Within optB88-vdW, AlBN₂ (space group P-4m2) (-2% biaxial strain in the (110) plane) is found to have a volume per atom of 8.0 A^3/atom.
Within MACE-MPA-0 (machine-learned potential), CsCl-type TiRu is found to have a volume per atom of 14.6 A^3/atom. Experiment gives TiRu (Pm-3m) a volume of 14.42 Å³/atom (diffraction).